DFT results

r2SCAN+U run on lepidocrocite (FeO(OH)) in Cmc2_1 finished: magnetization M = 0.0 Bohr magnetons per atom
Eliashberg theory (on r2SCAN's linear response, with PBEsol's spin-orbit correction) run on rhombohedral Hf2ZnAl3 in R-3m finished: r2SCAN electronic specific heat coefficient γ, including any spin-orbit correction = 5.34 mJ/(mol K²), anisotropic Eliashberg Tc with the r2SCAN functional (incl. SOC correction, if any) = 0.0 K, total EPC strength = 0.14, isotropic Eliashberg Tc = 0.0 K, product λ⟨ω²⟩ of EPC constant and mean square phonon frequency in r2SCAN, with any SOC correction = 74 meV², logarithmic moment ω_log of the Eliashberg spectral function at the r2SCAN level, after any spin-orbit correction = 18.7 meV
BSE on r2SCAN run on minrecordite CaZn(CO3)2 finished: X-ray linear dichroism (XLD) at the carbon K edge = 26.10 Mb, redshift of the first carbon K-edge peak from the conduction band onset by the Bethe-Salpeter equation = 5.1 eV
r2SCAN+rVV10 run on (105) tetragonal BaCdBi2 surface in I4/mmm finished: work function Φ = 3.5 eV
r2SCAN+rVV10 run on (0001) rhombohedral Bi8Se9 surface in R-3m finished: surface energy = 0.1 J/m^2
r2SCAN+rVV10 run on monoclinic Gd4Al4O11 in Pm finished: maximum magnetic moment on an individual atom = 6.88 μ_B, magnetization = 0.00 T, energy of the lowest non-ferromagnetic order relative to the ferromagnetic state = -3 meV per magnetic atom
rev-vdW-DF2 run on InAsTe3 in R3m finished: E_f = -0.1 eV per atom
r2SCAN+U run on monoclinic BaMn2Fe4O11 in Cc finished: volume = 11 A^3/atom
Boltzmann equation in r2SCAN run on chalcopyrite CuBS2 finished: relative coherence contribution to the lattice thermal conductivity at 300 K (BTE, r2SCAN) = 1.93 %, κL anisotropy (max/min) at 300 K from the r²SCAN phonon BTE = 1.16, lattice thermal conductivity along the least conductive direction at 300 K (r2SCAN) = 10.99 W m-1 K-1, average frequency-normalised phonon linewidth at 300 K (Boltzmann transport, r2SCAN) = 1.60 %, mean κ_lat at T = 300 K obtained by solving the phonon Boltzmann equation with r2SCAN force constants = 11.60 W m-1 K-1
Boltzmann equation in the hybrid HSE06+D3 run on MgGeO3 ilmenite, temperature: 300 finished: orientationally averaged κph at T = 300 K from the BTE with HSE06 force constants = 19.63 W m-1 K-1, smallest eigenvalue of κ_lat (HSE06, phonon BTE, T = 300 K) = 16.91 W m-1 K-1, κL anisotropy (max/min) at 300 K from the HSE06 phonon BTE = 1.24, average fractional linewidth Γ/ω at T = 300 K from the HSE06 phonon BTE = 1.06 %, off-diagonal share of the lattice thermal conductivity at 300 K in an HSE06 BTE calculation = 1.82 %
r2SCAN+rVV10 run on trigonal Ca2In2Se5 in P-3m1 finished: calculated density = 4.58 g/cm3, decomposition energy (negative if stable) = 27 meV/atom, cohesive energy of the solid = 3.97 eV per atom
r2SCAN+rVV10 run on orthorhombic Rb2WSe4 in Pnma finished: magnetization M = 0.0 Bohr magnetons per atom
r2SCAN+rVV10 run on monoclinic Pd2GaTe in P2_1/c finished: B0 = 103 GPa
strained cells' stresses (r2SCAN+rVV10) run on ZnAs in Pbca, temperature: 600, carriers: electrons, doping: 19 finished: longitudinal modulus used as AMSET input = 136 GPa
r²SCAN run on monoclinic CuHgInTe3 in Cm finished: ε_elec from r2SCAN = 12.95
r2SCAN+rVV10 run on monoclinic Cu2CdSiTe2Se2 in C2 finished: theoretical Eg = 0.7 eV
HSE06+D3 run on tetragonal CuZnAuSiTe4 in I-4 finished: E_f = -0.2 eV per atom
HSE run on cubic Ca2Ge finished: theoretical Eg (direct) = 1.06 eV
r²SCAN run on Au3Hg7 in Im-3m finished: E_f = 0.0 eV per atom
AMSET without the carriers' screening of phonons (r2SCAN's bands fitted to HSE06's, with spin-orbit coupling) run on tetragonal GeTe2 in I-42d finished: AMSET thermopower at 900 K for 10¹⁹ cm⁻³ hole doping = 370 μV K⁻¹, hole POP scattering rate at 900 K (undoped crystal) = 150.7 per ps, ratio of POP to total scattering rate for holes in the pristine crystal at T = 900 K = 86 %
r²SCAN run on tetragonal AgCu2AsTe4 in I-42m finished: MFP below which phonons contribute 50% of κ_lat at 300 K (r²SCAN, BTE) = 46.6 nm, four-phonon (4ph) share of scattering among the phonons responsible for heat transport at 300 K from the Peierls–Boltzmann equation in r2SCAN = 20.0 %
PBE0 run on tetragonal Na2CaP4O12 in P4/nbm finished: theoretical Eg (direct) = 8.28 eV, calculated density = 2.86 g/cm3, decomposition energy (negative if stable) = 0 meV/atom
r²SCAN run on AlAsO4 in P3121 finished: volume = 14 A^3/atom [measured: volume 13.63 Å³/atom (293 K, diffraction)]
r2SCAN+rVV10 run on monoclinic TlTaCl6 in C2/c finished: E_f = -1.6 eV per atom
r2SCAN+rVV10 run on (20-1) monoclinic NbCl4 surface in C2/m finished: surface energy = 0.1 J/m^2
r²SCAN run on monoclinic Y2CuAu in P2_1/m finished: resistivity ρ at 300 K = 43 uOhm cm
r²SCAN run on TmCoSi2 in Cmcm, (100) surface, no spin finished: surface energy = 1.8 J/m^2
r2SCAN+U run on orthorhombic BaLaSmCuO5 in Cmmm finished: calculated density = 7.16 g/cm3, decomposition energy (negative if stable) = 7 meV/atom
HSE run on monoclinic ZnMoO4 finished: theoretical Eg = 3.5 eV [measured: band gap 3.22 eV (wolframite)]
r²SCAN run on tetragonal Sc2BiSe in I4_1/amd finished: theoretical Eg = 0.0 eV
r²SCAN run on monoclinic La2Si2O7 in C2/m finished: volume = 15 A^3/atom [measured: La2Si2O7 (P-1): volume 13.17 Å³/atom (diffraction)]
r²SCAN run on triclinic V2Si2O7 in P-1 finished: maximum magnetic moment on an individual atom = 1.53 μ_B, magnetization = 0.00 T, energy of the lowest non-ferromagnetic order relative to the ferromagnetic state = -5 meV per magnetic atom